According to r2SCAN meta-GGA, GeSi<sub>5</sub> [No. 10] (at 3 GPa) (remark: without LO-TO splitting) has an ω<sub>max</sub>(Γ) of 528 1/cm.

According to PET-OMat-S (machine-learned potential), PdTi<sub>2</sub>ZrSi<sub>4</sub> [No. 6] (remark: without LO-TO splitting) has an ω<sub>max</sub>(Γ) of 406 1/cm.

At the DFT (PBE) level, In<sub>2</sub>NP [No. 156] (+3% shear, axes [1-100] and [0001]) (remark: without LO-TO splitting) shows an ω<sub>max</sub>(Γ) of 467 1/cm.

At the PET-MAD-S 1.6 (machine-learned potential) level, MoHfN<sub>2</sub> [No. 187] (remark: without LO-TO splitting) shows an ω<sub>max</sub>(Γ) of 656 1/cm.

According to SevenNet-l3i5 (machine-learned potential), SnCSiO<sub>6</sub> [No. 3] (remark: without LO-TO splitting) has an ω<sub>max</sub>(Γ) of 1171 1/cm.

According to DFT (PBE), ScInN2 [R-3m] (remark: without LO-TO splitting) has an ω<sub>max</sub>(Γ) of 593 1/cm.

At the DFT-LDA level, tetragonal HfO<sub>2</sub> (under biaxial strain of +1.5% in the (001) plane) (remark: without LO-TO splitting) shows an ω<sub>max</sub>(Γ) of 674 1/cm. In the lab, unstrained HfO2 (P21/c) shows a highest zone-centre phonon of 773 cm⁻¹ (Raman scattering).

According to DFT (PBEsol), SnIn<sub>3</sub> [No. 8] (remark: without LO-TO splitting) has an ω<sub>max</sub>(Γ) of 159 1/cm.

According to DFT (PBE), ScIn2AlN4 [P-42m] (remark: without LO-TO splitting) has an ω<sub>max</sub>(Γ) of 630 1/cm.

According to EAM (force field), L10 AuCu [P4/mmm] (-2% biaxial strain in the (001) plane) (remark: doubtful: it relaxed to a cell whose proportions differ from the given one's by over 8%; without LO-TO splitting) has an ω<sub>max</sub>(Γ) of 194 1/cm.

According to MACE-MPA-0 (machine-learned potential), TiSiC<sub>2</sub> [No. 156] (remark: without LO-TO splitting) has an ω<sub>max</sub>(Γ) of 637 1/cm.

According to RPBE, hcp Pd [P63/mmc] (remark: without LO-TO splitting) has an ω<sub>max</sub>(Γ) of 195 1/cm.

At the r²SCAN+rVV10 level, InS [No. 187] (in the InSe lattice) (remark: without LO-TO splitting) shows an ω<sub>max</sub>(Γ) of 267 1/cm. Experiment gives unstrained InS (Pnnm) a highest zone-centre phonon of 317.6 cm⁻¹ (single crystal, 300 K, Raman scattering).

According to LAK, CsCl-type CsBr (remark: without LO-TO splitting) has an ω<sub>max</sub>(Γ) of 73 1/cm. Experimentally, it has a highest zone-centre phonon of 76.39 cm⁻¹ (measured phonon dispersion).

At the PET-OMat-S (machine-learned potential) level, Ir<sub>4</sub>ScGd [No. 216] (remark: without LO-TO splitting) shows an ω<sub>max</sub>(Γ) of 227 1/cm.

At the DFT (PBE) level, ordered ZnS<sub>0.5</sub>Se<sub>0.5</sub> [No. 186] (under biaxial strain of +3% in the (0001) plane) (remark: without LO-TO splitting) shows an ω<sub>max</sub>(Γ) of 310 1/cm.

At the DFT (PBEsol) level, RuFe [No. 123] (-0.5% axial strain in the [100] direction) (remark: doubtful; without LO-TO splitting) shows an ω<sub>max</sub>(Γ) of 167 1/cm.

According to GFN1-xTB (tight binding), α-Sn [Fd-3m] (-1.6% uniaxial strain along [001]) (remark: without LO-TO splitting) has an ω<sub>max</sub>(Γ) of 216 1/cm. As measured, Sn (alpha (diamond cubic), Fd-3m) has a highest zone-centre phonon of 196.7 cm⁻¹ (film, 300 K, Raman mapping).

According to WC, ordered In<sub>0.5</sub>Al<sub>0.5</sub>Sb [No. 115] (remark: without LO-TO splitting) has an ω<sub>max</sub>(Γ) of 308 1/cm.

According to EAM (force field), Au<sub>2</sub>AgPt [No. 10] (remark: without LO-TO splitting) has an ω<sub>max</sub>(Γ) of 172 1/cm.

At the SevenNet-0 (machine-learned potential) level, SnTaPb<sub>2</sub>O<sub>6</sub> [No. 123] (remark: without LO-TO splitting) shows an ω<sub>max</sub>(Γ) of 617 1/cm.

According to SevenNet-l3i5 (machine-learned potential), TaW5 [Cmmm] (remark: without LO-TO splitting) has an ω<sub>max</sub>(Γ) of 191 1/cm.

According to DFT (PBEsol), Ca4Bi2O [I4/mmm] (+3% uniaxial strain along [001], other dimensions held) (remark: without LO-TO splitting) has an ω<sub>max</sub>(Γ) of 311 1/cm.

According to MACE-MPA-0 (machine-learned potential), ordered Na<sub>0.5</sub>Li<sub>0.5</sub>ScHf<sub>2</sub>O<sub>6</sub> [No. 6] (remark: without LO-TO splitting) has an ω<sub>max</sub>(Γ) of 766 1/cm.